Crystal & Space group & Functional & Volume [Å³ per atom] & measured \\
\hline
beryllium carbonate (BeCO$_3$) & Cc, monoclinic & r²SCAN+rVV10 & 9 & - \\
AgNaSb$_2$O$_6$ & R3, rhombohedral & r²SCAN+rVV10 & 13 & - \\
RbDy2CuSe4 & Cmcm & r2SCAN meta-GGA & 26 & volume = 25.94 Å³/atom (diffraction) \\
KAsH$_2$ & P2$_1$/m, monoclinic & r²SCAN+rVV10 & 21 & - \\
ScMoC2 & P63/mmc & DFT (PBEsol) & 11 & - \\
Sc$_3$CS$_2$ & P$\bar{3}$m1, trigonal & r2SCAN meta-GGA & 16 & - \\
AlZn$_2$CuS$_4$ & I$\bar{4}$2m, tetragonal & r2SCAN meta-GGA & 19 & - \\
double perovskite InCs$_2$SbCl$_6$ & - & HSE06 hybrid DFT & 36 & - \\
RhLaN & P4$_2$/mmc, tetragonal & r2SCAN meta-GGA & 18 & - \\
Zr3Ta2Ir3N & P63/mcm & r2SCAN meta-GGA & 16 & - \\
Mg$_2$BaSe$_2$S & Cmc2$_1$, orthorhombic & r2SCAN meta-GGA & 30 & - \\
CsTiO$_4$B & P3, trigonal & r2SCAN meta-GGA & 16 & - \\
AgLi$_5$As$_2$ & P$\bar{4}$m2, tetragonal & HSE06 hybrid DFT & 15 & - \\
GaB2F7 & P1 & r²SCAN+D4 & 14 & - \\
chalcopyrite MgSiSb$_2$ & - & r2SCAN meta-GGA & 30 & - \\
rocksalt scandium bismuthide & Fm$\bar{3}$m, cubic & r2SCAN meta-GGA & 27 & - \\
SbBr3 & P31c & r²SCAN+D3 & 36 & SbBr3 (P212121): volume = 34.39 Å³/atom (diffraction) \\
CaBi2O4 & I4/mmm & r2SCAN meta-GGA & 17 & - \\
Na$_2$Rb & Imma, orthorhombic & r2SCAN meta-GGA & 56 & - \\
CrLiSe$_2$ & R$\bar{3}$m, rhombohedral & r2SCAN meta-GGA & 19 & - \\
ZnRu$_2$Zr & Fm$\bar{3}$m, cubic & r²SCAN+rVV10 & 15 & - \\
sodium aluminum hydride (NaAlH$_4$) & Cmc2$_1$, orthorhombic & r2SCAN meta-GGA & 10 & NaAlH4 (I41/a): volume = 11.92 Å³/atom (diffraction) \\
RbH$_2$Br$_2$Cl & Imm2, orthorhombic & r²SCAN+rVV10 & 26 & - \\
Th$_2$SiN$_4$ & P2$_1$/m, monoclinic & r2SCAN meta-GGA & 15 & - \\